Simulation summary

formula & symmetry & case & functional & volume [Å^3/atom] & lab value \\
\hline
Cs2Ca2SbAs & P4mm & - & DFT (LDA) & 37.1 & - \\
tetragonal Sr$_2$IrH$_5$ & I4mm & [001] axis strained uniaxially by +3.6% & hybrid DFT (HSE06) & 14.2 & - \\
Fe3In & Pm-3m & - & HISS & 14.6 & - \\
orthorhombic SrAl$_2$O$_4$ & Pnma & P = 10 GPa & rigid-ion Morse (force field) & 9.7 & SrAl2O4 (P21) at ambient pressure: volume 13.71 Å³/atom (diffraction) \\
CoNiGeSi3 & R3m & - & vdW-DF-C09 & 13.5 & - \\
hexagonal La$_2$LiCuSi$_2$ & P-6m2 & - & vdW-DF3-opt2 & 21.8 & - \\
B3AlP3As & Amm2 & at 3 GPa & hybrid DFT (HSE06) & 14.0 & - \\
tetragonal In$_4$GaP$_5$ & I-4 & [100] axis strained uniaxially by -1.5% & DFT (LDA) & 23.6 & - \\
tetragonal GeSi$_3$ & P-4m2 & P = 0.5 GPa & DFT (PBEsol) & 20.5 & - \\
orthorhombic AgC$_2$N$_3$ & Pnma & under biaxial strain of +2% in the (001) plane & r²SCAN+rVV10+SOC & 13.9 & unstrained AgC2N3 (Pnma): volume 14.53 Å³/atom (diffraction) \\
cubic CdZrCu$_4$ & F-43m & - & r²SCAN+rVV10 & 14.1 & - \\
CuAgAl2C2O2Cl8 & P1 & - & rVV10 & 23.5 & - \\